GGA-PBEsol gives Cd1 Li1 P1 S4 [I-4] an enthalpy of formation of -0.63 eV per atom.
GGA-PBEsol predicts that W2IrAg [Pmm2] has an enthalpy of formation of 0.21 eV per atom.
r²SCAN predicts that Al1 In1 O4 Zn1 [R3m] (remark: doubtful: it includes the strain energy of another functional's geometry) has an enthalpy of formation of -2.33 eV per atom.
r²SCAN predicts that Ni4 Sc1 Si4 Zr1 [Cmmm] (remark: doubtful: it includes the strain energy of another functional's geometry) has an enthalpy of formation of -0.83 eV per atom.
GGA-PBEsol gives Al4 As3 Sb1 [P-43m] an enthalpy of formation of -0.33 eV per atom.
GGA-PBEsol predicts that Be1 Mg1 Se2 [P3m1] has an enthalpy of formation of -0.91 eV per atom.
rev-vdW-DF2 gives β-strontium carbodiimide an enthalpy of formation of -0.95 eV per atom. As measured, SrCN2 (phase not stated) has a formation enthalpy of -72.5 kcal/mol (298 K).
MACE-MPA-0+D3(BJ) (machine-learned potential) predicts that magnesium metagermanate (MgGeO3) [R-3c] has an enthalpy of formation of -2.21 eV per atom. Measurements on MgGeO3 (phase not stated) find a formation enthalpy of -1208.3 kJ/mol (298 K).
GGA-PBEsol gives Cl1 H3 Li4 [Pm-3m] an enthalpy of formation of -0.68 eV per atom.
PET-OMAD-S (machine-learned potential) predicts that B6 Nb2 Zr1 [R-3m] has an enthalpy of formation of -0.89 eV per atom.
GGA-PBEsol predicts that A15 niobium-three-tin [Pm-3n] has an enthalpy of formation of -0.22 eV per atom. In experiments on NbSn0.3333 (alloy, Pm-3n), the formation enthalpy is -21.59 kJ/mol, or -0.1678 eV/atom (298 K, Knudsen effusion mass spectrometry at high temperature).
MACE-MPA-0 (machine-learned potential) predicts that Hf1 Mo2 N4 Zr1 [P4/mmm] has an enthalpy of formation of -1.00 eV per atom.
r²SCAN+rVV10 gives Mg1 O4 Zn3 [Pm-3m] (remark: doubtful: it includes the strain energy of another functional's geometry) an enthalpy of formation of -1.99 eV per atom.
GGA-PBEsol predicts that Cu1 Mo2 Ru1 [P4mm] has an enthalpy of formation of 0.22 eV per atom.
DFT-LDA gives Al2 As3 In1 [P3m1] (remark: doubtful: it includes the strain energy of another functional's geometry) an enthalpy of formation of -0.39 eV per atom.
GGA-PBEsol gives Ga1 In1 P2 [R-3m] an enthalpy of formation of -0.04 eV per atom.
PBEsol+D3 gives B1 Ga1 P2 [P3m1] an enthalpy of formation of -0.14 eV per atom.
GGA-PBEsol gives B2 Hf1 V1 [P4/mmm] an enthalpy of formation of -0.31 eV per atom.
MACE-MPA-0 (machine-learned potential) gives Al1 In1 N2 [R-3m] an enthalpy of formation of -0.38 eV per atom.
MACE-MPA-0 (machine-learned potential) gives Ga1 In1 N1 Sb1 [R3m] an enthalpy of formation of 0.09 eV per atom.
PET-OMAD-S (machine-learned potential) gives TaPd2 [Immm] an enthalpy of formation of -0.50 eV per atom.
PET-OMat-S (machine-learned potential) gives Ag1 Al3 [P-6m2] an enthalpy of formation of -0.01 eV per atom.
vdW-DF2 predicts that N1 Na1 O1 Si1 [R3m] has an enthalpy of formation of -0.94 eV per atom.
optB88-vdW gives TiWN [I41md] (remark: doubtful: it includes the strain energy of another functional's geometry) an enthalpy of formation of -1.00 eV per atom.
r²SCAN predicts that O4 Si1 Sn1 [I-4] has an enthalpy of formation of -2.24 eV per atom.
r²SCAN gives Be2 Ca1 P2 [P-3m1] an enthalpy of formation of -0.86 eV per atom.
GGA-PBE predicts that Al1 N3 Sc2 [I4/mmm] (remark: doubtful: it includes the strain energy of another functional's geometry) has an enthalpy of formation of -1.55 eV per atom.
PW91 gives Mg1 S3 Zn2 [I-4m2] (remark: doubtful: it includes the strain energy of another functional's geometry) an enthalpy of formation of -1.04 eV per atom.
DFT-LDA gives Ge1 Mo6 Si1 [Pm-3] an enthalpy of formation of -0.29 eV per atom.
PET-OMat-S (machine-learned potential) gives Al1 Na1 Si1 [F-43m] an enthalpy of formation of 0.08 eV per atom.
optB86b-vdW predicts that N2 Nb1 V1 [P-6m2] has an enthalpy of formation of -1.28 eV per atom.
GGA-PBE predicts that lead diselenide (PbSe2) [P4_2/mnm] (remark: doubtful: it includes the strain energy of another functional's geometry) has an enthalpy of formation of 0.10 eV per atom.